With r2SCAN, we obtain for cubic zinc monoselenide (+2% biaxial strain in the (001) plane) a volume of 23.1 Å³ per atom. Experiment gives unstrained ZnSe (F-43m) a volume of 22.76 Å³/atom (diffraction).